Calculated properties

Q: What does LDA give for antifluorite Na2S in Fm-3m (+1.5% biaxial strain in the (110) plane)?
A: The computed VBM–CBM gap is 2.3 eV.

Task: estimate the GW (G₀W₀@PBE) result for CaMg2As2 in P-3m1 (external pressure of 3 GPa).
Answer: computed VBM–CBM gap 1.9 eV

Task: estimate the PBEsol+D3 result for Ga3P2Sb in I-4m2 (lattice parameters set to Ga3P2As values).
Answer: computed VBM–CBM gap 0.5 eV
In experiments on Ga3P2Sb (alloy, F-43m), the band gap is 1.7 eV (film, spectroscopic ellipsometry).

Task: estimate the TPSS result for MgCuSn in F-43m.
Answer: computed VBM–CBM gap 0.0 eV

Q: What does HSE06@PBE give for K2IBr in P4/mmm?
A: The computed VBM–CBM gap is 5.1 eV.

Task: estimate the PBE result for zinc-blende GaP in F-43m (external pressure of 0.5 GPa).
Answer: computed VBM–CBM gap 1.6 eV
In the lab, GaP (zinc-blende, F-43m) at ambient pressure shows a band gap of 2.3 eV (indirect).

Task: estimate the B3LYP result for Ga2PAs in P-4m2 (on the lattice of In2PAs).
Answer: computed VBM–CBM gap 0.5 eV
In experiments on unstrained GaP0.5As0.5 (alloy, F-43m), the band gap is 2.05 eV.

Task: estimate the GW (G₀W₀@PBEsol) result for sphalerite (ZnS).
Answer: computed VBM–CBM gap 3.4 eV
In experiments on it, the band gap is 3.8 eV (sphalerite, p-type).

Task: estimate the PBEsol result for WMoSi in R3m.
Answer: computed VBM–CBM gap 0.0 eV

Task: estimate the PBEsol result for GaAlN2 in R3m (+0.8% biaxial strain in the (0001) plane).
Answer: computed VBM–CBM gap 2.6 eV

Q: What does GW (G₀W₀@PBE) give for cubic ZnSe (+1% uniaxial deformation along [001])?
A: The computed VBM–CBM gap is 2.3 eV.
As measured, unstrained ZnSe (sphalerite, F-43m) has a band gap of 2.58 eV (at Γ).

Q: What does PBEsol give for gamma-TiCu in P4/nmm (external pressure of 1.5 GPa)?
A: The computed VBM–CBM gap is 0.0 eV.

Q: What does HSE06@PBE give for perovskite KMgF3 in Pm-3m?
A: The computed VBM–CBM gap is 9.5 eV.

Task: estimate the HSE06@PBE result for ferroelectric NaNO2.
Answer: computed VBM–CBM gap 4.3 eV
In the lab, NaNO2 (Imm2) shows an optical gap of 3.22 eV (77 K, optical absorption onset).

Task: estimate the HSE06 result for antifluorite K2Se (external pressure of 4 GPa).
Answer: computed VBM–CBM gap 3.4 eV

Task: estimate the HSE06 result for TiSi2C3 in I-4m2 (biaxially strained by +1% in the (001) plane).
Answer: computed VBM–CBM gap 1.7 eV

Q: What does GW (G₀W₀@PBE) give for half-Heusler TiCoSb?
A: The computed VBM–CBM gap is 1.4 eV.

Q: What does GW (G₀W₀@LDA) give for YGaN2 in P-4m2 (external pressure of 7.5 GPa)?
A: The computed VBM–CBM gap is 1.4 eV.

Task: estimate the HSE06 result for BaTe3 in P-421m (remark: doubtful: the cells may differ in a second way, such as a distortion that only some of them made, so their differences needn't come from the stated change).
Answer: computed VBM–CBM gap 1.1 eV

Task: estimate the GW (G₀W₀@PBEsol) result for c-BN (biaxially strained by -2% in the (111) plane).
Answer: computed VBM–CBM gap 6.0 eV
When unstrained BN (cubic, F-43m) is measured, the band gap is 6.0 eV.

Q: What does TASK give for elpasolite Cs2NaScF6 in Fm-3m?
A: The computed VBM–CBM gap is 8.4 eV.

Q: What does PBE give for RhO2 in P42/mnm (external pressure of 6 GPa)?
A: The computed VBM–CBM gap is 0.0 eV.

Task: estimate the HSE06 result for B3 AlSb (-1.5% uniaxial deformation along [001]).
Answer: computed VBM–CBM gap 1.7 eV
Experiment gives unstrained AlSb (sphalerite, F-43m) a band gap of 1.6 eV (298 K).

Q: What does PBEsol give for V3Ge in Pm-3n (lattice parameters set to V3Sn values)?
A: The computed VBM–CBM gap is 0.0 eV.
In experiments on unstrained V3Ge (A15, Pm-3n), the band gap is 0 eV (a metal, no gap).